Simulation summary

- Y-Ag-Cu compound Y3AgCu2 (P4/mmm): MACE-MPA-0 (machine-learned potential) atomic volume 22.4 A^3/atom
- Ta5Mo2 (C2/m), (001) surface, 7.2 Å film: DFT (r2SCAN) nearest-neighbor distance averaged over all atoms 2.666 angstrom, z_max − z_min of the slab's atomic positions 5.863 angstrom, separation of the closest pair of atoms 2.601 angstrom
- CsAgTeCl6 (P312): DFT (r2SCAN) (remark: doubtful: it includes the strain energy of another functional's geometry) enthalpy of formation -1.06 eV per atom
- Hf2SnS5Se, sheet: DFT-PBEsol ionisation energy 6.22 eV
- silver lanthanum gallium oxide Ag3La2GaO6 (C2/m): DFT-PBEsol mh* (harmonic average over directions) 1.538 m₀, highest Γ-point phonon frequency of the simulation cell 601.6 cm-1
- Hf3ZrC2Sn2 (P3m1), neutral carbon vacancy (VC) (next to 6 Hf), 32-atom host supercell: hybrid DFT (HSE06) density of states within about 0.4 eV of the Fermi energy 0.360 states/eV per atom
- zinc indium aluminum telluride ZnInAlTe4 (I-4), lead substituting for indium (PbIn), substitution level 1/8: r²SCAN+rVV10 (remark: doubtful: it includes the strain energy of another functional's geometry) substitution energy 1.19 eV
- Gd-Ni-Al compound GdNiAl (P-62m): DFT-PBEsol enthalpy of formation -0.59 eV per atom
- Co2TiO4 (Imma): hybrid DFT (HSE06) (remark: not the ground state) calculated largest Eg near the Fermi energy 2.430 eV, calculated HOMO-LUMO gap 2.430 eV, maximum atom-resolved spin moment 2.704 μ_B; vs expt.: Co2TiO4 (alloy, Fd-3m): ordered moment 2.11 μB (for Co, 1.6 K, neutron powder diffraction)
- Y5P4S (I4/m): SevenNet-0 (machine-learned potential) enthalpy of formation -1.76 eV per atom
- Sc2NiIn2Sn4 (Cmmm): hybrid DFT (HSE06) (remark: doubtful: it includes the strain energy of another functional's geometry) enthalpy of formation -0.40 eV per atom
- potassium praseodymium sulfide KPrS2 (R-3m), (11-20)-oriented surface, thickness t = 4.1 Å: DFT-PBEsol ionisation energy 3.26 eV
- cobalt selenide Co5Se8 (I-4m2), neutral selenium on the cobalt site (SeCo) (4-fold site), 26-atom host supercell: DFT (r2SCAN) mean outward relaxation of the nearest neighbours around the defect 0.293 angstrom, greatest distance moved by any host atom 0.296 angstrom
- Cd2Ge2PAs3 (C2), Sb substituting for As (site 1 of 2), 1 in 12: hybrid DFT (HSE06) calculated largest Eg near the Fermi energy 0.705 eV, calculated HOMO-LUMO gap 0.705 eV
- Ga2Se5 (I4/m): hybrid DFT (HSE06) enthalpy of formation -0.44 eV per atom
- titanium silicide TiSi, thin film exposing the (010) face, thickness ≈ 8 Å, Nb substituted for the outermost Ti: DFT-PBEsol nearest-neighbor distance averaged over all atoms 2.625 angstrom, thickness between the outermost atoms 6.333 angstrom, distance from a substituent to the closest unsubstituted atom of the slab 2.627 angstrom
- titanium tin platinum selenide TiSnPt2Se8 (Cm), 2D sheet, 1-layer slab: optB88-vdW electron affinity (EA) 5.05 eV
- Sc3Ru2Ni (P4/mmm): SevenNet-0 (machine-learned potential) (remark: without LO-TO splitting) highest optical phonon frequency at Γ 247 cm-1
- K2PbSnAs2 (P3m1), (11-20) surface, 8.4 Å film: TM electron affinity (EA) 2.62 eV
- Ni2PdSi4 (Cm): DFT (r2SCAN) calculated bandgap 0.00 eV
- Sr-Ca-Ag compound Sr2CaAg6 (P6/mmm), (10-10)-oriented surface, thickness t = 21.2 Å: AM05 (remark: doubtful: it includes the strain energy of another functional's geometry) specific surface energy 0.85 J m-2
- Ni-Cu compound Ni2Cu (C2/c), (100)-oriented surface, thickness t = 9.5 Å: hybrid DFT (HSE06) (remark: doubtful) work function φ 4.12 eV
- lanthanum iron gallium germanide La3FeGa3Ge2 (P-62m): PET-OMat-S (machine-learned potential) (remark: without LO-TO splitting) highest optical phonon frequency at Γ 175 cm-1
- Nb-W compound Nb5W (Cmmm), neutral niobium vacancy (VNb) (next to 4 Nb and 4 W), 24-atom host supercell: r²SCAN+SOC density of states within about 0.4 eV of the Fermi energy 1.134 states/eV per atom
- Fe-Co compound Fe4Co3 (I4/mmm), (100)-oriented surface, thickness t = 4.2 Å: PBEsol+DMFT maximum long-time d-shell magnetic moment in the paramagnetic phase 2.800 μ_B, maximum equal-time d-shell moment 2.920 μ_B
- zeta′-Au5Sn, platinum substituting for tin (PtSn), 25% Pt-doped: hybrid DFT (HSE06) (remark: doubtful) density of states within about 0.4 eV of the Fermi energy 0.309 states/eV per atom
- ZnAlPS, thin film exposing the (11-20) face, ≈13-Å-thick layer with the outermost P substituted by Sb, indices in the ordered crystal's lattice basis: DFT-PBEsol calculated minimum vertical band gap 1.649 eV
- Mg3Zr4 (P63/m), neutral Mg vacancy, 28-atom cell, Zr-rich: DFT-PBEsol ΔEf 1.84 eV
- kaolinite H4Al2Si2O9, 2D sheet, thickness of 2 layers: PET-MAD-S 1.6+D3(BJ) (machine-learned potential) energy of cleavage 0.70 J m-2
- Zr-Ti-Ir compound Zr5Ti4Ir4 (I4/m), (110)-oriented surface, thickness t = 7.5 Å: r²SCAN+SOC work function φ 3.42 eV
- zirconium niobium molybdenum nitride Zr3Nb2MoN6 (P-6m2), oxygen substituting for nitrogen (ON) (site 2 of 3), 4.17% O-doped: SOGGA density of states within about 0.4 eV of the Fermi energy 0.430 states/eV per atom
- gold silver sulfide AuAg2S2 (I4/mmm), (101)-oriented surface, thickness t = 3.6 Å: MACE-MPA-0 (machine-learned potential) specific surface energy 0.26 J m-2